Ta₂ZrN₃ (P6̄2m) / PBE / density: 11.50 g/cm³ / mean distance to the nearest neighbour: 2.156 Å / lattice constant a: 5.286 Å / lattice constant c: 2.954 Å / mean distance from the Zr site to its 3 nearest neighbours: 2.143 Å
bismuth phosphate (BiPO₄) (Pbcn) / PBE / density: 6.650 g/cm³ / mean distance to the nearest neighbour: 1.711 Å / lattice constant a: 4.740 Å / lattice constant b: 12.15 Å / lattice constant c: 5.272 Å / mean distance from the P site to its 4 nearest neighbours: 1.562 Å [experimental value: BiPO4 (P21/m): density = 6.323 g/cm³]
Ba5OSe4 (I4/mmm) / PBEsol / density: 5.107 g/cm³ / mean distance to the nearest neighbour: 3.051 Å / lattice constant a: 4.573 Å / lattice constant c: 31.67 Å / mean distance from the Ba site to its first shell of neighbours: 3.182 Å
Fe₄CoMnNi₂ (P4/mmm) / PBE / density: 8.142 g/cm³ / mean distance to the nearest neighbour: 2.467 Å / lattice constant a: 4.084 Å / lattice constant c: 5.560 Å / mean distance from the Mn site to its 10 nearest neighbours: 2.527 Å
ordered Mg₀.₅Cd₀.₅O (R3̄m) / r²SCAN / density: 6.248 g/cm³ / mean distance to the nearest neighbour: 2.192 Å / lattice constant a: 3.140 Å / lattice constant c: 15.75 Å / mean distance from the Cd site to its 6 nearest neighbours: 2.344 Å
zincblende boron phosphide, (001)-plane biaxial strain: +1.6% / PBE / density: 2.881 g/cm³ / mean distance to the nearest neighbour: 1.985 Å / shortest distance from P to its first shell of neighbours: 1.985 Å / longest distance from P to its first shell of neighbours: 1.985 Å / strain normal to the (001) plane: -0.687 % [experimental value: unstrained BP (sphalerite, F-43m): density = 2.9 g/cm³ (low-temperature form)]
LuRh3B (Pm-3m) / PBE / density: 11.29 g/cm³ / mean distance to the nearest neighbour: 2.260 Å / lattice constant a: 4.174 Å / mean distance from the Lu site to its 12 nearest neighbours: 2.952 Å [experimental value: a = 4.12 Å (diffraction)]
Li2NiCl4 (Cmmm) / PBEsol / density: 2.828 g/cm³ / mean distance to the nearest neighbour: 2.413 Å / lattice constant a: 7.174 Å / lattice constant b: 10.05 Å / lattice constant c: 3.490 Å / mean distance from the Ni site to its 6 nearest neighbours: 2.375 Å
copper metavanadate (CuV₂O₆) (C2/m) / PBE / density: 3.730 g/cm³ / mean distance to the nearest neighbour: 1.744 Å / lattice constant a: 9.673 Å / lattice constant b: 3.588 Å / lattice constant c: 6.823 Å / β of the conventional cell: 100.6 °
Cu₂H₂OS (Pm) / PBE / density: 4.131 g/cm³ / mean distance to the nearest neighbour: 1.487 Å / lattice constant a: 4.295 Å / lattice constant b: 3.760 Å / β of the conventional cell: 90.04 ° / mean distance from the Cu site to its first shell of neighbours: 2.148 Å
MoReC₂S₂ (P2/m) / LDA / density: 7.488 g/cm³ / mean distance to the nearest neighbour: 2.121 Å / lattice constant a: 4.891 Å / lattice constant b: 3.009 Å / lattice constant c: 5.682 Å / β of the conventional cell: 100.9 °
iron diarsenide (FeAs₂) (Pnnm) / PBEsol / density: 7.700 g/cm³ / mean distance to the nearest neighbour: 2.332 Å / lattice constant a: 5.259 Å / lattice constant b: 5.923 Å / lattice constant c: 2.848 Å / mean distance from the As site to its 3 nearest neighbours: 2.350 Å [experimental value: density = 7.4 g/cm³ (loellingite), a = 5.3, b = 5.984, c = 2.882 Å (diffraction, on the paper's own axes)]